crystal	space group	case	method	remark	theoretical VBM–CBM gap [eV]	lab value
Si2Ge3	R3m	-	HSE12	-	1.27	Si0.4Ge0.6 (alloy, amorphous): optical gap = 1.53 eV (film, hydrogenated (about 10 at.% H), E04 gap (absorption 10^4 cm-1), photothermal deflection spectroscopy)
bcc SF6	-	pressurized to 4 GPa	HSE06+D3	-	9.45	-
GaAuLaCd	F-43m, cubic	-	DFT-PBEsol	-	0.00	-
WMoRu3Ir3	Amm2	-	HISS	-	0.00	-
RhPtSi	F-43m, cubic	-	DFT-r2SCAN	-	0.00	-
ZnMg4Se5	R3m, rhombohedral	pressurized to 1.5 GPa	DFT-HSE06	-	3.10	-
RuSF	P3m1, trigonal	-	DFT-HSE06	doubtful	0.28	-
Zn4HgSe4Te	Imm2, orthorhombic	-	DFT-HSE06	-	1.38	-
Al2Ga2Cd3ZnCa2	C2, monoclinic	[001], [010] shear strain component = +2.25%	N12	-	0.00	-
BeGeN2	I-42d	-	DFT-HSE06	-	4.46	BeGeN2 (Pmc21): band gap = 4.9 eV (powder, diffuse reflectance)
Pt3W	I4/mmm, tetragonal	pressurized to 5 GPa	optB86b-vdW	-	0.00	-
AlNi6Hf	P4/mmm, tetragonal	lattice parameters set to HfNi6Sn values	r²SCAN+SOC	-	0.00	-
ScC2	P6/mmm	on the lattice of ScB2	DFT-HSE06	-	0.00	-
AuCs4I2Cl	P2/m, monoclinic	-	DFT-HSE06	-	4.04	-
TiPdIn	P63/mmc	-	HSE12	-	0.00	-
PbAgCuSrSSe3	P1, triclinic	-	M08-SO	-	2.74	-
Cd3BeTe4	I-42m, tetragonal	-	HSEsol	-	1.87	-
Ni2AgAu3	P4/mmm, tetragonal	-	HLE17	-	0.00	-
AgZnBaGe2	I-4m2, tetragonal	-	HISS+SOC	-	0.00	-
In4AsP3	Cm	-	DFT-PBEsol	-	0.35	-
MgVFe4	F-43m	on the lattice of MgTiFe4	DFT-r2SCAN	doubtful	0.00	-
ZnMgSeTe	R3m, rhombohedral	-	DFT-r2SCAN	-	2.17	-
Sc2BaS2Se2	Cccm, orthorhombic	-	DFT-HSE06	-	3.30	-
MgSO4	I-4, tetragonal	-	HSEsol	-	7.49	-